BiGaS3 (Ama2) was studied in G0W0 with spin-orbit coupling, where its computed band gap Eg equals 2.26 eV.

O2Ta3 (Aem2) was studied in HSE, where its computed band gap Eg equals 0.00 eV.

Within evGW0, La4O4Se3 (Amm2) is found to have a computed band gap Eg of 2.87 eV. Experimentally, it has an optical gap of 1.9 eV (roughly, at an unstated temperature, by diffuse reflectance).

Within GW (G0W0 from r2SCAN), ordered Mg0.5Zn0.5Se (P-4m2) (start: r²SCAN) is found to have a computed band gap Eg of 3.58 eV.

Within HSE, AgCuSiTe4Zn (I-4) is found to have a computed band gap Eg of 1.01 eV.

MnO56Si8V15 (R3) was studied in HSE, where its computed band gap Eg equals 3.33 eV.

Within r²SCAN, ordered In0.125Al0.875N (Cm) is found to have a computed band gap Eg of 3.78 eV.

rubidium manganate (Pnma) was studied in HSE, where its computed band gap Eg equals 1.90 eV.

Within HSE, ZnMoB4C16N16 (P-3m1) is found to have a computed band gap Eg of 0.79 eV.

hexagonal Ga2S3 (P61) was studied in DD-RSH-CAM with spin-orbit coupling, where its computed band gap Eg equals 3.51 eV. Experimentally, Ga2S3 (Cc) has a band gap of 3.2 eV.

HfN4Zr4 (I4/m) was studied in r2SCAN+rVV10, where its computed band gap Eg equals 0.00 eV.

Within r²SCAN, CuSn3Sr2 (Cm) is found to have a computed band gap Eg of 0.00 eV.